Q: What does PBE give for zinc-blende InSb (space group #216) (at a pressure of 4 GPa) (remark: without LO-TO splitting)?
A: The highest zone-center phonon frequency is 186 cm-1.
In the lab, InSb (zincblende, F-43m) at ambient pressure shows a highest zone-centre phonon of 179.6 cm⁻¹ (300 K, polarized micro-Raman).

Task: estimate the PBEsol result for NbW2 (space group #139) (remark: without LO-TO splitting).
Answer: highest zone-center phonon frequency 251 cm-1

Task: estimate the PBEsol result for SrZn2As2 (space group #164) (remark: without LO-TO splitting).
Answer: highest zone-center phonon frequency 197 cm-1

Task: estimate the PET-OMAD-S (machine-learned potential) result for TiPtSi (space group #216) (remark: without LO-TO splitting).
Answer: highest zone-center phonon frequency 301 cm-1

Task: estimate the PBE result for antifluorite Rb2Te (space group Fm-3m) (remark: without LO-TO splitting).
Answer: highest zone-center phonon frequency 77 cm-1

Q: What does PET-MAD-S 1.6 (machine-learned potential) give for marcasite-type RuAs2 (remark: without LO-TO splitting)?
A: The highest zone-center phonon frequency is 309 cm-1.

Task: estimate the PET-OMat-S (machine-learned potential) result for rhombohedral Al4C3 (space group #166) ((0001) in-plane biaxial strain of -2.4%) (remark: without LO-TO splitting).
Answer: highest zone-center phonon frequency 820 cm-1
Experiment gives unstrained Al4C3 (R-3m) a highest zone-centre phonon of 864.4 cm⁻¹ (powder, Raman).

Task: estimate the PBEsol result for frohbergite (FeTe2) (remark: without LO-TO splitting).
Answer: highest zone-center phonon frequency 278 cm-1

Q: What does PBEsol give for NbIr3 (space group #221) (remark: without LO-TO splitting)?
A: The highest zone-center phonon frequency is 173 cm-1.

Q: What does PET-MAD-S 1.6 (machine-learned potential) give for LaRuGa (space group P4/nmm) (remark: without LO-TO splitting)?
A: The highest zone-center phonon frequency is 220 cm-1.

Task: estimate the r2SCAN result for NbTiCN (space group P3m1) (remark: without LO-TO splitting).
Answer: highest zone-center phonon frequency 682 cm-1

Task: estimate the PBEsol result for ZrWAl6 (space group #123) (remark: without LO-TO splitting).
Answer: highest zone-center phonon frequency 367 cm-1